## sigma-phase AlTa₂
vdW-DF3-opt2 results
formation energy: -0.24 eV/atom
experimental value: formation enthalpy = -34.2 kJ/mol (298 K, Knudsen effusion mass spectrometry)

## NiYSi₃ (Cmmm)
MS2 results
formation energy: -0.59 eV/atom

## TiAl3-type Pt₃V
revPBE results
formation energy: -0.46 eV/atom
experimental value: formation enthalpy = -110 kJ/mol (direct synthesis calorimetry at 1473 K)

## alpha-AlO₂H
HSE06+D3 results
formation energy: -2.45 eV/atom
experimental value: formation enthalpy = -999.4 kJ/mol, or -2.59 eV/atom (diaspore, 298.15 K)